Calculated properties

According to HSE06 hybrid DFT, a two-dimensional crystal of ScFeCl6 has a calculated E_gap of 3.1 eV.
At the DFT (PBEsol) level, InAlO3 in R32 (+2% biaxial strain in the (10-10) plane) shows a c-axis lattice parameter of 13.86 Å, a mass per unit volume of 5.838 g cm⁻³, a nearest-neighbor distance averaged over all atoms of 1.974 Å, a d_min(In–first shell) of 2.075 Å, a first-shell In bond distance (max.) of 2.329 Å and a strain component in the direction normal to (10-10) of -1.557 %.
At the DFT-LDA level, tetragonal TaVSe5 in I4mm, #107 (P = 6 GPa) shows a DOS within ~0.2 eV of EF of 0.574 states/eV per atom.
At the DFT (PBEsol) level, tetragonal ordered Ta0.6Nb0.4Ru in P4/mmm, #123 (-3% biaxial strain parallel to (110)) shows an average volume per atom of 15 Å3/atom.
At the PET-OMat-S (machine-learned potential) level, fluorite-type iron disilicide shows an average volume per atom of 13 Å3/atom. Experimentally, FeSi2 (P4/mmm) has a volume of 12.47 Å³/atom (diffraction).
At the MACE-MPA-0+D3(BJ) (machine-learned potential) level, cuprite-type silver oxide (sheared by +2.4% between the [001] and [110] axes) shows a softest optical mode frequency at q = 0 (negative if unstable) of 26.91 cm^-1.
According to HSE06@PBE, monoclinic K3TaNb2O9 in Cm, #8 (-2% biaxial strain parallel to (100)) has a calculated minimum vertical band gap of 4.386 eV.
At the MACE-MPA-0 (machine-learned potential) level, rhombohedral AlInGa2O6 in R3, #146 shows a ΔHf of -2.2 eV/atom.
At the r2SCAN meta-GGA level, orthorhombic ordered Hf0.25Ti0.75O2 in Cmmm, #65 shows a unit cell dimension a of 6.559 Å, a unit-cell parameter b of 6.604 Å, a c-axis lattice parameter of 6.057 Å, a mass per unit volume of 5.697 g cm⁻³, a nearest-neighbor distance averaged over all atoms of 1.967 Å and a d_min(Ti–first shell) of 1.946 Å.
According to DFT (PBE), Sr2TiZrO6 in P4/mmm (on the lattice of Sr2HfZrO6) has a calculated minimum vertical band gap of 2.012 eV.
At the LAK level, rhombohedral AgSbTeSe in R3m, #160 (remark: doubtful) shows a DOS within ~0.2 eV of EF of 0.065 states/eV per atom.
At the PBE+D3(BJ) level, orthorhombic zinc gallium selenide in Ama2, #40 shows a calculated E_gap of 0.8 eV. Experiment gives ZnGa2Se4 (defective stannite, I-42m) a band gap of 2.32 eV (single crystal, 298 K, optical absorption).
According to GW (G₀W₀@LDA), silicon has a calculated E_gap of 1.2 eV. When it is measured, the band gap is 1.12 eV (diamond structure).
At the SevenNet-0 (machine-learned potential) level, LaFeSi in P4/nmm (-3% uniaxial strain along [001]) shows an average volume per atom of 20 Å3/atom.
At the DFT (PBEsol) level, CdZn4S5 in R3m shows a calculated E_gap of 1.5 eV. Experimentally, CdZn4S5 (alloy, F-43m) has a band gap of 3.25 eV (film, 190 nm, optical absorption).
At the revPBE level, tetragonal CsGaF4 in I-4m2, #119 shows an average electron effective mass of 0.72 mₑ.
According to DFT (PBE), Li4PdCdGa2 in R3m has an average volume per atom of 16 Å3/atom.
According to PET-OMAD-S (machine-learned potential), tetragonal aluminum thiophosphate in I-4, #82 has an average volume per atom of 22 Å3/atom. Experiment gives AlPS4 (P222) a volume of 23.99 Å³/atom (diffraction).
At the DFT (PBE) level, tetragonal MnAu2 in I4/mmm, #139 (P = 15 GPa) shows a free-carrier plasma energy in the c direction of 6.306 eV, a product of resistivity and electron mean free path, averaged over directions of 11.35 10⁻¹⁶ Ω m², a product of resistivity and electron mean free path in the ab plane of 10.57 10⁻¹⁶ Ω m² and a (ρλ)_c of 13.31 10⁻¹⁶ Ω m².
At the PET-OMat-S (machine-learned potential) level, orthorhombic Sc2AlN3 in Imm2, #44 shows an average volume per atom of 13 Å3/atom.
According to rSCAN, trigonal RuRhCo2 in P3m1, #156 ((0001) biaxial strain, ε∥ = +1.5%, ε⊥ = 0) has a net magnetization of 0.9 Bohr magnetons per atom.
At the PBE0@PBE level, trigonal Ga6P5As in P3m1, #156 (sheared by +4.5% between the [0001] and [1-100] axes) shows a calculated minimum vertical band gap of 2.460 eV.
At the MACE-MPA-0 (machine-learned potential) level, monoclinic YIn2BN4 in Cm, #8 (P = 6 GPa) shows an average volume per atom of 12 Å3/atom.
According to rigid-ion Morse (force field), alpha-PbO2-type tin dioxide in Pbcn, #60 (+1% biaxial strain parallel to (010)) has a strain energy of 2.740 meV atom⁻¹ and an average in-plane normal stress (+ tensile, − compressive) of 3.677 GPa.